Simulation summary

Q: What does PBEsol give for TiNi2Au (space group P4/mmm)?
A: The bulk modulus is 200 GPa.

Task: estimate the r2SCAN result for SrIrPd (space group Imma).
Answer: D_calc 10.94 g cm⁻³, average nearest-neighbour interatomic distance 2.829 Å, a-axis length 5.207 Å, lattice constant b 5.610 Å, c-axis lattice parameter 8.027 Å and mean Pd-site bond distance (CN = 6) 2.784 Å

Q: What does PET-OMat-S (machine-learned potential) give for Sc2HfIn (space group P4/mmm)?
A: The mean atomic volume is 23 Å^3/atom.

Task: estimate the r2SCAN result for C4H7BrINO2 (space group Cc) (remark: doubtful).
Answer: hole effective mass mh* harmonically averaged over directions 2.929 mₑ

Task: estimate the SOGGA result for BaAg2IrF8 (space group P2/m).
Answer: calculated energy band gap 0.0 eV

Task: estimate the MACE-MPA-0 (machine-learned potential) result for CuFeBr2I2 (space group P1).
Answer: bulk modulus 6 GPa

Q: What does MS-B86bl give for Sn4Si7C (space group Pm) (+2% biaxial strain in the (010) plane)?
A: The DOS near EF (about ±0.4 eV) is 0.129 states/eV per atom.

Q: What does BLYP give for Sr6Pt2Au (space group P-31m)?
A: The mean atomic volume is 41 Å^3/atom.

Task: estimate the r2SCAN result for m-LaNbO4 (remark: doubtful: the cell's symmetry or starting geometry may have kept it from a lower structure).
Answer: conduction-band effective mass 2.41 mₑ

Task: estimate the r2SCAN result for Au (space group I4/mmm).
Answer: a-axis length 3.507 Å, c-axis lattice parameter 2.887 Å, D_calc 18.41 g cm⁻³ and average nearest-neighbour interatomic distance 2.870 Å
Experimentally, Au (native gold, Fm-3m) has a density of 19.3 g/cm³.

Q: What does BEEF-vdW give for Mn2Mo3Pt2Ni3 (space group P4/mmm) (+2% biaxial strain in the (110) plane, other dimensions held)?
A: The magnetic moment per atom is 0.8 μ_B/atom.

Task: estimate the PET-OMat-S (machine-learned potential) result for La2Y3PdPt (space group P-1) (-0.75% biaxial strain in the (001) plane).
Answer: mean atomic volume 28 Å^3/atom

Task: estimate the HSE06+D3 result for C18H14O2Se2 (space group P-1) (+3% biaxial strain in the (001) plane).
Answer: calculated energy band gap 1.5 eV

Task: estimate the v2-sregTM result for TaPt2Se3Te3 (space group P3m1) (on the lattice of VPt2Se3Te3).
Answer: DOS near EF (about ±0.2 eV) 0.433 states/eV per atom

Q: What does r2SCAN give for Fe3Pb (space group P63/mmc) (on the lattice of Fe3Sn)?
A: The magnetic moment per atom is 2.0 μ_B/atom.

Task: estimate the LDA result for VCr2 (space group P21/m) (remark: doubtful: it includes the strain energy of another functional's geometry).
Answer: formation energy per atom 0.0 eV per atom

Q: What does PBEsol give for LaCo2Zn2 (space group I4/mmm) (on the lattice of LaPt2Zn2)?
A: The magnetic moment per atom is 0.3 μ_B/atom.

Q: What does r2SCAN give for NiCu (space group Pm-3m)?
A: The magnetic moment per atom is 0.1 μ_B/atom.

Task: estimate the HSE06 result for SrPbMo2O8 (space group I-4).
Answer: calculated Eg^dir 4.736 eV and hole effective mass mh* harmonically averaged over directions 1.943 mₑ

Task: estimate the PBEsol+DMFT result for Hf3Zr3CoBi2 (space group P-62m).
Answer: maximum long-time d-shell magnetic moment in the paramagnetic phase 0.115 μ_B, maximum equal-time d-shell moment 1.450 μ_B and quasiparticle mass renormalization 1.053

Q: What does r²SCAN+D3(BJ) give for C10H2Cl2O2S2 (space group P21/c) (at 2 GPa)?
A: The softest optical mode frequency at q = 0 (negative if unstable) is 15.35 cm^-1.

Q: What does MACE-MPA-0 (machine-learned potential) give for Ti3Ru2Ga3 (space group P-62m) (remark: without LO-TO splitting)?
A: The highest optical phonon frequency at Γ is 240 cm^-1.

Q: What does r2SCAN give for PbSnSeTe (space group P2/m)?
A: The mean Sn-site bond distance (CN = 6) is 3.114 Å.

Q: What does r2SCAN give for DyCu2Pb (space group Fm-3m)?
A: The mean atomic volume is 19 Å^3/atom.

Task: estimate the PET-OMAD-S (machine-learned potential) result for InAl5As4P2 (space group P3m1).
Answer: mean atomic volume 23 Å^3/atom

Task: estimate the r2SCAN result for V5MnSi2 (space group P-4m2) (+1.5% uniaxial strain along [001], other dimensions held) (remark: doubtful).
Answer: elastic strain energy 3.831 meV/atom

Q: What does HSEsol give for MgPt4PdSb (space group P4/mmm) (-0.75% biaxial strain in the (001) plane)?
A: The DOS near EF (about ±0.2 eV) is 0.246 states/eV per atom.

Task: estimate the MN15-L result for CsRbK2Sr4Bi4 (space group I4mm).
Answer: hole effective mass mh* harmonically averaged over directions 0.783 mₑ and median ħω of optical transitions 2.604 eV

Task: estimate the SevenNet-l3i5 (machine-learned potential) result for Sb6TeO12 (space group R-3).
Answer: formation energy per atom -1.2 eV per atom

Task: estimate the r2SCAN result for M'-LuTaO4 (space group P2/c) (-1% biaxial strain in the (100) plane).
Answer: a-axis length 5.098 Å, lattice constant b 5.369 Å, c-axis lattice parameter 5.199 Å, D_calc 9.855 g cm⁻³, average nearest-neighbour interatomic distance 1.968 Å and shortest Lu–neighbor distance in the first coordination shell 2.243 Å
When LuTaO4 (M'-type fergusonite, P2/a, P2/c) is measured, a = 5.237, b = 5.424, c = 5.058 Å (ceramic, P2/a setting, powder XRD, on the paper's own axes). When unstrained LuTaO4 (phase not stated) is measured, the density is 9.75 g/cm³.

Q: What does N12 give for LiCa2AgCl6 (space group R3) (at 0.5 GPa)?
A: The median ħω of optical transitions is 9.102 eV.

Q: What does r2SCAN give for Rb2O (space group Pnma)?
A: The calculated Eg^dir is 2.476 eV.